Computed values

Task: estimate the HSE06@PBE result for ordered ZnSnP1.5As0.5 [C2].
Answer: calculated Eg^dir 1.380 eV

Q: What does PBE give for Mg3CdZn2O6 [Cm]?
A: The enthalpy of formation is -2.0 eV atom⁻¹.

Q: What does RPBE give for TaSiC2 [P-4m2]?
A: The calculated bandgap energy is 0.0 eV.

Q: What does PBEsol give for TaC [F-43m]?
A: The bulk modulus B0 is 236 GPa.
In experiments on TaC (rock salt, Fm-3m), the bulk modulus is 283 GPa (single crystal, from measured single-crystal elastic constants).

Task: estimate the PBEsol result for AgCu3Ni2Sn2 [Pm] (-1% biaxial strain in the (001) plane).
Answer: lattice constant a 5.301 Å, b-axis lattice constant 4.278 Å, lattice parameter c 5.494 Å, D_calc 9.761 g/cc, average nearest-neighbor distance 2.565 Å and shortest bond length from Ni to its first coordination sphere 2.581 Å

Q: What does PET-MAD-S 1.6 (machine-learned potential) give for Pb6C5Ge [R3]?
A: The C44 is 32.56 GPa, the isotropic Poisson ratio (VRH) is 0.257, the isotropic aggregate VP is 3.702 km s⁻¹, the S-wave velocity of the polycrystalline material is 2.116 km s⁻¹ and the Debye temperature derived from elastic moduli is 254.2 K.

Q: What does PBE give for zincblende InN?
A: The G_VRH is 52.23 GPa, the VRH Young's modulus is 137.0 GPa, the E − EWZ is 9.67 meV per atom, the isotropic Poisson ratio (VRH) is 0.311, the Vickers hardness HV from an empirical formula is 7.887 GPa and the isotropic aggregate VP is 5.360 km s⁻¹.
In the lab, InN (P63mc) shows a nanoindentation hardness of 8.8 GPa (295 K, nanoindentation on the basal faces).

Task: estimate the vdW-DF2 result for MgBNi3 [Pm-3m] (in the unit cell of MgCNi3).
Answer: magnetization M 0.0 μB per atom

Q: What does optB86b-vdW give for Co2P [Fm-3m] (on the lattice of Ir2P) (remark: doubtful)?
A: The mean density of states in a window of roughly ±0.2 eV centred on EF is 0.831 states/eV per atom.

Task: estimate the PBE result for Al3B4N6P [Imm2] (+3% biaxial strain parallel to (100), zero out-of-plane strain).
Answer: mean density of states in a window of roughly ±0.4 eV centred on EF 0.083 states/eV per atom, strain-induced change in total energy 26.52 meV per atom and average in-plane stress (tensile positive) 15.50 GPa

Task: estimate the HSE06@PBE result for ordered Hf0.5Zr0.5GeO4 [Pmm2] (pressurized to 2 GPa).
Answer: calculated Eg^dir 2.497 eV

Q: What does MACE-MPA-0 (machine-learned potential) give for ordered InGa0.5Al0.5O3 [Cm] (shear strain of +6.75% between the [100] and [010] directions)?
A: The strain-induced change in total energy is 6.844 meV per atom and the shearing stress (τ) is 3.059 GPa.